First-principles data

Ta$_3$Mo$_5$ in Imm2, orthorhombic | DFT-PBEsol | volume 16.1 Å³/atom
NbW$_4$Si$_3$C$_8$ in P3m1, trigonal | MS-B86bl | volume 12.1 Å³/atom
TiPt$_8$ in I4/mmm, tetragonal, -2% [110] uniaxial strain | DFT-r2SCAN | volume 15.1 Å³/atom; vs lab value: unstrained TiPt8 (I4/mmm): volume 14.96 Å³/atom (diffraction)
Ru3Rh in Pmm2 | DFT-r2SCAN | volume 13.6 Å³/atom
C12H8AuN5O3 in C2 | rVV10 | volume 11.3 Å³/atom
Hg$_7$Se$_5$Te$_2$ in R3m, rhombohedral | Stillinger-Weber (force field) | volume 29.7 Å³/atom
MgAg$_2$SnSe$_4$ in I$\bar{4}$2m, tetragonal | PET-OMAD-S (machine-learned potential) | volume 26.7 Å³/atom
CeMg2Si2-type BaPd$_2$As$_2$, at 3 gigapascals | DFT-r2SCAN | volume 21.3 Å³/atom
CH$_5$NS$_2$ in Pc, monoclinic, at 4 gigapascals | HSE06+D3 | volume 10.8 Å³/atom
Hf$_7$W$_6$O$_{30}$ in P3, trigonal | DFT-PBEsol | volume 13.7 Å³/atom
Fe$_6$Ga$_2$N in P4/mmm, tetragonal, biaxial ε$_∥$ = +0.8%, (001) plane | SevenNet-l3i5 (machine-learned potential) | volume 11.3 Å³/atom
TlRuCrO$_6$ in P$\bar{3}$1c, trigonal | SevenNet-0 (machine-learned potential) | volume 12.3 Å³/atom
Rh$_7$Au in Fm$\bar{3}$m, cubic | DFT (LDA) | volume 13.7 Å³/atom
tin (Sn) in P6$_3$/mmc, hexagonal | GFN1-xTB (tight binding) | volume 34.5 Å³/atom; vs lab value: Sn (I41/amd): volume 27.06 Å³/atom (298 K, diffraction)
HgZnSeTe in R3m, rhombohedral | PET-OMat-S (machine-learned potential) | volume 30.1 Å³/atom
Zn$_8$Ge in I4/mmm, tetragonal | PET-MAD-S 1.6 (machine-learned potential) | volume 14.9 Å³/atom
Pb$_8$S$_5$SeTe$_2$ in P2/m, monoclinic | DFT-r2SCAN | volume 29.0 Å³/atom
BaHfSe$_3$ in I4/mcm, tetragonal | PET-MAD-S 1.6 (machine-learned potential) | volume 27.9 Å³/atom
Sr$_4$AgCu$_3$ in Pmm2, orthorhombic, -1% [100] uniaxial strain | DFT-PBEsol | volume 27.8 Å³/atom
Ir5GaAl4 in P4/mmm | DFT-HSE06 | volume 13.4 Å³/atom
ordered Hg$_{0.25}$Zn$_{0.75}$S in P3m1, trigonal | CHGNet 0.3.0 (machine-learned potential) | volume 21.8 Å³/atom
AgAuBi$_8$ in C222, orthorhombic | DFT-r2SCAN | volume 30.2 Å³/atom
Cu$_4$ZnHgGe$_2$S$_2$Se$_6$ in Cm, monoclinic, biaxial ε$_∥$ = +1.5%, (001) plane | DFT-PBEsol | volume 21.6 Å³/atom
FeCoPtNi in Pmmm, +1% biaxial strain in the (001) plane | EAM (force field) | volume 11.8 Å³/atom